Calculated properties

According to LDA, Sc2GaN3 (space group Immm) (on the lattice of Sc2InN3) has a calculated band-gap energy of 0.8 eV.

According to GGA-PBE, cubic RuCoAl2 (space group Fm-3m) has a bulk elastic modulus of 191 GPa.

According to MACE-MPA-0 (machine-learned potential), rhombohedral CuFeZr2O6 (space group R3) has an elastic tensor component C44 of 41.65 GPa, an isotropic Poisson ratio (VRH) of 0.353, a v_L (polycrystal) of 6.337 km/s, a transverse sound velocity v_t of the polycrystalline aggregate of 3.018 km/s and a θ_D from elastic constants of 439.2 K.

At the GGA-PBEsol level, rhombohedral NiGeSTe (space group R3m) (fixed SnGeSTe cell) shows a DOS within ~0.2 eV of E_F of 1.011 states/eV per atom and a mean Fermi velocity ⟨v_F⟩ of 2.362 10⁵ m/s.

According to GGA-PBEsol, monoclinic Fe9CoPtPd (space group Pm) (uniaxial [001] strain of -0.8%) has an atomic volume of 12 Å³ per atom.

At the GGA-PBEsol level, orthorhombic ZrNbZn2 (space group Amm2) shows a DOS within ~0.2 eV of E_F of 1.109 states/eV per atom and a mean Fermi velocity ⟨v_F⟩ of 2.883 10⁵ m/s.

According to LDA, hexagonal NaInGeS4 (space group P63) (external pressure of 2 GPa) has an electron effective mass m* of 0.17 m0.

As measured, unstrained Pt (cubic, Fm-3m) has a density of 21450 kg/m³ (293 K). According to GGA-PBEsol, Pt (space group Fm-3m) (-0.8% biaxial strain in the (001) plane) has a calculated density of 21.65 g/cm^3, an avg. NN distance r_NN of 2.749 Å, a shortest bond length from Pt to its first coordination sphere of 2.749 Å, a longest center-to-vertex distance in the Pt coordination polyhedron of 2.775 Å and a strain perpendicular to the (001) plane of 1.101 %.

At the B3PW91 level, Ge5Si3 (space group R3m) (+2.25% uniaxial strain along [0001], other dimensions held) shows a calculated direct band gap of 1.781 eV.

At the rev-vdW-DF2 level, rhombohedral Bi2S3 (space group R-3m) (ε_biax = -0.75% in the (0001) plane) shows a min. optical phonon freq. at Γ (imag. as negative) of 42.48 cm⁻¹.

According to GGA-PBEsol, trigonal Co2NiSi6 (space group P-3m1) has a DOS within ~0.2 eV of E_F of 0.221 states/eV per atom.

According to PBE+U, rhombohedral Mn2FeNbO6 (space group R3) has a unit cell dimension a of 5.322 Å and a unit-cell edge length c of 14.18 Å.

According to GGA-PBEsol, monoclinic ordered Ge0.25Si0.75O2 (space group C2/m) ((100) biaxial strain, ε_∥ = +1%, ε_⊥ = 0) has a calculated band-gap energy of 3.6 eV.

According to GGA-PBE, cubic ordered Mg0.75Zn0.25S (space group Pm-3m) ((001) biaxial strain, ε_∥ = -2.25%, ε_⊥ = 0) has an E_strain of 11.07 meV per atom and an average of the two in-plane principal stresses (tension taken as positive) of -4.782 GPa.

According to LAK, monoclinic ordered Sc0.625In0.25Ga0.125N (space group Cm) (uniaxial [100] strain of +0.75%) has an electron effective mass m* of 0.48 m0.

According to GGA-PBEsol, cubic HfPd5 (space group F-43m) has a DOS within ~0.2 eV of E_F of 0.713 states/eV per atom.

According to PET-OMat-S (machine-learned potential), tetragonal Pb3Mg3S2Se4 (space group P4mm) has an atomic volume of 25 Å³ per atom.

According to r²SCAN, W4S7Se (space group P3m1) (remark: doubtful) has an electron effective mass m* of 0.58 m0.

At the r²SCAN level, a two-dimensional (2D) nanosheet of ZrSe2 shows an electron affinity (EA) of 5.1 eV.

According to SevenNet-l3i5 (machine-learned potential), orthorhombic MoVN2 (space group Pmm2) has an atomic volume of 9 Å³ per atom.

According to GGA-PBE, monoclinic Pb4Sn3Te7 (space group C2/m) (uniaxial [100] strain of +2%) has a longest center-to-vertex distance in the Te coordination polyhedron of 3.337 Å and a mean transverse normal strain of -0.255 %.

In the lab, unstrained SnGa4Se7 (Pc) shows a band gap of 2.55 eV. At the HSE06@PBE level, monoclinic SnGa4Se7 (space group Pc) (uniaxial [001] strain of +0.5%) shows a calculated band-gap energy of 2.5 eV.

According to r²SCAN, trigonal TaWS2Se2 (space group P3m1) (ε_biax = +1.5% in the (0001) plane) (remark: doubtful: the average over energy may be far from the value at the Fermi level itself, and can even change the other way) has a DOS within ~0.2 eV of E_F of 0.428 states/eV per atom.

At the GGA-PBEsol level, tetragonal ScInAlN3 (space group I4mm) shows a unit cell dimension a of 3.153 Å, a unit-cell edge length c of 13.14 Å, a calculated density of 5.818 g/cm^3, an avg. NN distance r_NN of 2.078 Å, a shortest bond length from N to its first coordination sphere of 2.034 Å and a longest center-to-vertex distance in the N coordination polyhedron of 2.427 Å.

According to LAK, cubic MnRh2Ti (space group Fm-3m) has a magnetic moment per atom of 1.2 μB per atom.

According to HSE03, tetragonal Th2N2Se (space group I4/mmm) has a calculated direct band gap of 2.469 eV.

At the TPSS level, monoclinic MnSnS2 (space group C2/m) (remark: doubtful: it includes the strain energy of another functional's geometry) shows a ΔH_f of -0.5 eV atom⁻¹.

At the PBE+D3(BJ) level, AlSb (uniaxial [110] strain of -0.8%) shows a min. optical phonon freq. at Γ (imag. as negative) of 317.8 cm⁻¹.

According to HSE, BiAlO3 (space group I4/mcm) has a calculated band-gap energy of 2.6 eV.

As measured, CsICl2 (R-3m) has a formation enthalpy of -511 kJ/mol (powder, reaction calorimetry with aqueous silver nitrate). At the SevenNet-0 (machine-learned potential) level, rhombohedral CsICl2 (space group R-3m) (remark: doubtful: it relaxed to a cell whose proportions differ from the given one's by over 8%) shows a ΔH_f of -1.2 eV atom⁻¹.

At the PET-OMat-S (machine-learned potential) level, hexagonal ordered Ta0.4Nb0.6N (space group P-6m2) shows a bulk elastic modulus of 329 GPa.

At the PBE+U level, trigonal KFeMo2O8 (space group P-3m1) shows a largest single-site spin moment (m_max) of 4.350 Bohr magnetons.